First-principles data

fluorite-type Al2Cu (110) (d_slab = 4.1 Å) was studied in PBE, where its calculated band gap E_g equals 0.00 eV. In the lab, bulk Al2Cu (Al2Cu type, I4/mcm) shows a band gap of 0 eV (a metal, no gap). rhombohedral Ti2Te2P (R-3m) was studied in rev-vdW-DF2, where its calculated band gap E_g equals 0.00 eV. In the lab, Ti2Te2P (R-3m) shows a band gap of 0 eV (rhombohedral tetradymite type, metallic, no gap). A sheet of BiSbTe3 (C2/m) (1 layer) was studied in HSE06@PBE, where its calculated band gap E_g equals 1.26 eV. Within HSE06+D4, the (11-20) surface of InGaAsBi (R3m) (11.0 Å film) is found to have a calculated band gap E_g of 0.85 eV. 2H-copper(I) gallium oxide (11-20) (d_slab = 4.5 Å) was studied in PBEsol, where its calculated band gap E_g equals 0.67 eV. When bulk CuGaO2 (delafossite) is measured, the optical gap is 3.6 eV (direct absorption edge). Within WC, SnGe (I-4m2) is found to have a calculated band gap E_g of 0.00 eV. Within r2SCAN, monoclinic Nb3Co3Ni5 (Cm) is found to have a calculated band gap E_g of 0.00 eV. Within r2SCAN0, triclinic Sc6InGaAl4N12 (P-1) is found to have a calculated band gap E_g of 3.40 eV. monoclinic Bi2Sb2Se3Te3 (Cm) was studied in HSE06@PBE, where its calculated band gap E_g equals 1.09 eV. Within HSE06@PBE, trigonal GaAlN2 (11-20) (P3m1) (d_slab = 7.9 Å) is found to have a calculated band gap E_g of 3.29 eV. Within PBEsol, tetragonal Al2AsP (P-4m2) is found to have a calculated band gap E_g of 1.14 eV. Within GFN1-xTB (tight binding), monoclinic B4PN3 (Cm) is found to have a calculated band gap E_g of 3.46 eV. I-copper tungsten sulfide was studied in HSE06, where its calculated band gap E_g equals 2.21 eV. When it is measured, the band gap is 2.1 eV (powder, diffuse reflectance). Within r2SCAN, orthorhombic Zn3S2Se (010) (Imm2) (d_slab = 5.8 Å) is found to have a calculated band gap E_g of 2.50 eV. tetragonal KCdSb (P4/nmm) was studied in RPBE, where its calculated band gap E_g equals 0.00 eV. RbKNiF6 (F-43m) was studied in PBEsol, where its calculated band gap E_g equals 1.69 eV. Within PBE, a film with its surfaces parallel to the (10-10) planes of molybdenum monocarbide (thickness ≈ 10 Å, P substituted for the outermost C) is found to have a calculated band gap E_g of 0.00 eV. Within MS2, monoclinic W5Mo2 (110) (C2/m) (d_slab = 12.9 Å) is found to have a calculated band gap E_g of 0.00 eV. orthorhombic Rb2CaSnCl5Br (Amm2) was studied in LDA (VWN), where its calculated band gap E_g equals 2.44 eV. monoclinic palladium diphosphide (001) (C2/c) (d_slab = 5.0 Å) was studied in HSE06, where its calculated band gap E_g equals 0.00 eV. When bulk PdP2 (C2/c) is measured, the band gap is 0.65 eV. monoclinic Li3Ga2AlO6 (100) (C2/m) (d_slab = 4.3 Å) was studied in HSE06@PBE, where its calculated band gap E_g equals 3.92 eV. The (11-20) surface of HfTiCo2Sb2 (R3m) (8.4 Å film) was studied in HSE06, where its calculated band gap E_g equals 0.76 eV. Within PBE, trigonal Ge2SiC (11-20) (P3m1) (d_slab = 7.2 Å) is found to have a calculated band gap E_g of 0.21 eV. monoclinic In3PAsSb (010) (Cm) (d_slab = 8.7 Å) was studied in PW91, where its calculated band gap E_g equals 0.98 eV. Within PBE, orthorhombic carborundum (Iba2) is found to have a calculated band gap E_g of 0.86 eV. As measured, SiC (α (hexagonal), P63mc) has a band gap of 2.9 eV. Within HSE06+D3(BJ), monoclinic CaMgH4 (100) (P21/m) (d_slab = 11.5 Å) is found to have a calculated band gap E_g of 3.66 eV. Within HSE06@PBE, monoclinic Ge3Si3N8 (Pm) is found to have a calculated band gap E_g of 4.88 eV. Within HSE06@PBE, tetragonal sodium orthothiostannate (001) (P-421c) (d_slab = 7.0 Å) is found to have a calculated band gap E_g of 3.03 eV. Experiment gives bulk Na4SnS4 (tetragonal, second modification) a band gap of 3.25 eV. Th2S3-type dititanium trioxide was studied in PBEsol (remark: doubtful: the gap is so narrow that the bands may be crossed or inverted), where its calculated band gap E_g equals 0.10 eV. Measurements on Ti2O3 (α, R-3c) find a band gap of 0.1 eV (approximate value). Within PBEsol, orthorhombic Ta3Nb2Si3C2 (Imm2) is found to have a calculated band gap E_g of 0.00 eV. Within HSE06@PBE, orthorhombic Cd2ZnSeTe2 (Imm2) is found to have a calculated band gap E_g of 1.48 eV. tetragonal MgHg2Te3 (100) (I-4m2) (d_slab = 4.6 Å) was studied in PBE, where its calculated band gap E_g equals 1.47 eV.